[PBE+D3(BJ)] 3R-MoS2 (R3m), sheet, 4 layers (remark: doubtful): CBM depth below vacuum = 4.17 eV [experiment: MoS2 (P63/mmc): electron affinity 4 eV]
[HSE06@PBE] zinc-blende cadmium selenide (F-43m), (110)-oriented surface, 11.0 Å thick: CBM depth below vacuum = 4.33 eV [experiment: CdSe (hexagonal, P63mc): electron affinity 4.95 eV]
[MS2] trigonal HfSSe (P3m1), atomically thin sheet, 2 monolayers (remark: doubtful): CBM depth below vacuum = 5.08 eV
[DFT-PBE] trigonal AgAlS2 (silver aluminum sulfide) (P3m1), (11-20)-oriented surface, 15.7 Å thick: CBM depth below vacuum = 4.27 eV
[PBEsol+D3] wurtzite zinc oxide (P63mc), (10-10)-oriented surface, 8.5 Å thick: CBM depth below vacuum = 4.67 eV [experiment: electron affinity 4.6 eV ((10-10) face)]
[DFT-PBE] wolframite-type scandium tantalate (P2/c), (001)-oriented surface, 5.2 Å thick: CBM depth below vacuum = 3.86 eV
[DFT-PBE] orthorhombic Cd2MnS3 (Imm2), (010)-oriented surface, 12.1 Å thick: CBM depth below vacuum = 4.35 eV
[WC] tetragonal YScN2 (P4/mmm), (110)-oriented surface, 11.8 Å thick: CBM depth below vacuum = 2.95 eV
[DFT (LDA)] Y2GeI2 (R-3m), sheet, 2 layers: CBM depth below vacuum = 4.67 eV
[PBE+D4] anticotunnite sodium sulfide, (001)-oriented surface, 4.2 Å thick: CBM depth below vacuum = 1.44 eV
[DFT-PBE] 1T-platinum diselenide, atomically thin sheet, 2 monolayers: CBM depth below vacuum = 4.60 eV
[SCAN] orthorhombic ordered Si0.5Ge0.5 (Ama2), (010)-oriented surface, 22.2 Å thick hydrogen-passivated film: CBM depth below vacuum = 3.84 eV
[DFT (LDA)] In2SeS (R3m), sheet, 4 layers (remark: doubtful): CBM depth below vacuum = 5.54 eV
[optB88-vdW] rhombohedral SnBiSbTe4 (R3m), atomically thin sheet, 1-layer-thick film (remark: doubtful): CBM depth below vacuum = 4.29 eV
[DFT-PBE] β-sodium disulfide, (11-20)-oriented surface, 9.0 Å thick: CBM depth below vacuum = 2.67 eV
[r2SCAN+D3(BJ)-ATM] tetragonal ordered Mg0.6Zn0.4O (I4/mmm), (110)-oriented surface, 6.4 Å thick: CBM depth below vacuum = 2.31 eV
[DFT-HSE06] orthorhombic Ge2N2O (Cmc21), (010)-oriented surface, 5.8 Å thick: CBM depth below vacuum = 4.48 eV
[DFT-PBEsol] scheelite-type hafnium germanate, (001)-oriented surface, 10.4 Å thick: CBM depth below vacuum = 3.85 eV
[DFT-PBEsol] molybdomenite (lead selenite), (001)-oriented surface, 12.8 Å thick: CBM depth below vacuum = 2.66 eV
[PBE+D3(BJ)] GaSe, sheet: CBM depth below vacuum = 3.71 eV
[DFT (LDA)] monoclinic Bi3SbTe6 (Cm), atomically thin sheet, 3 monolayers: CBM depth below vacuum = 4.72 eV
[DFT-PBEsol] ilmenite cadmium metastannate, (0001)-oriented surface, 10.0 Å thick: CBM depth below vacuum = 4.82 eV
[DFT (LDA)] alpha-SnSe (Pnma), sheet, 3 layers: CBM depth below vacuum = 3.95 eV [experiment: SnSe (orthorhombic (GeS-type, Pnma)): electron affinity 4.03 eV ((100) face, photoemission plus optical absorption)]
[HSE06@PBE] trigonal ordered Mg0.5Cd0.5Te (P3m1), (11-20)-oriented surface, 6.8 Å thick: CBM depth below vacuum = 3.04 eV